AlB4N5 (space group I-4, No. 82), neutral missing N atom (v_N) (3-fold site), 30-site supercell
functional: evGW0@r2SCAN
calculated widest gap near the Fermi level: 2.123 eV
calculated gap between filled and empty levels: 2.055 eV

Al4ScN5 (space group I-4m2, No. 119), neutral missing Al atom (v_Al) (site 1 of 2), 50-site supercell
functional: HSE06
calculated widest gap near the Fermi level: 1.381 eV
calculated gap between filled and empty levels: 0.853 eV
net spin moment of the cell: 3 μB
largest spin moment on one atom: 0.642 μB
observed: Sc0.20Al0.80N (wurtzite, P63mc): band gap 5.4 eV (film, optical absorption)

Zn4CdO5 (space group I-4m2, No. 119)
functional: DD-r2SCANH
calculated widest gap near the Fermi level: 2.358 eV
calculated gap between filled and empty levels: 2.358 eV

clinoenstatite-type MgGeO3, Ge-site Si (Si_Ge), on 1 of 8 sublattice sites
functional: HSE06
calculated widest gap near the Fermi level: 4.812 eV
calculated gap between filled and empty levels: 4.812 eV
observed: undoped MgGeO3 (Pbca): optical gap 5.68 eV (polycrystal, 295 K, diffuse reflectance)

Rb3OI (space group Pm-3m, No. 221), I-site Te (Te_I), on 1 of 7 sublattice sites
functional: r2SCAN
calculated widest gap near the Fermi level: 1.344 eV
calculated gap between filled and empty levels: 0.000 eV

GaIn4BAs6 (space group P1, No. 1), neutral missing In atom (v_In) (site 3 of 4), 36-site supercell
functional: HSE06
calculated widest gap near the Fermi level: 0.315 eV
calculated gap between filled and empty levels: 0.000 eV

KGeH3 (space group P21/m, No. 11)
functional: HSE06
calculated widest gap near the Fermi level: 3.183 eV
calculated gap between filled and empty levels: 3.183 eV

Ag2KRb3Sb2 (space group Pm, No. 6), K-site Sr (Sr_K), on 1 of 4 sublattice sites
functional: HSE06
calculated widest gap near the Fermi level: 1.508 eV
calculated gap between filled and empty levels: 0.000 eV

Cd2BaK2Te4 (space group P-1, No. 2), Cd-site Sb (Sb_Cd), on 1 of 6 sublattice sites
functional: HSE06
calculated widest gap near the Fermi level: 1.062 eV
calculated gap between filled and empty levels: 1.062 eV
net spin moment of the cell: 1 μB
largest spin moment on one atom: 0.449 μB

Cd3Pb4S5Te2 (space group Cm, No. 8), S-site Cl (Cl_S) (site 2 of 5), 20% Cl-doped
functional: r2SCAN+rVV10
calculated widest gap near the Fermi level: 0.759 eV
calculated gap between filled and empty levels: 0.000 eV

Y3ScO6 (space group R-3)
functional: DD-PBE0
calculated widest gap near the Fermi level: 7.021 eV
calculated gap between filled and empty levels: 7.021 eV

Zn2GeSiN4 (space group Pm, No. 6), neutral Ge antisite on the Zn site (Ge_Zn) (4-fold site), 32-site supercell
functional: HSE06
calculated widest gap near the Fermi level: 1.067 eV
calculated gap between filled and empty levels: 0.985 eV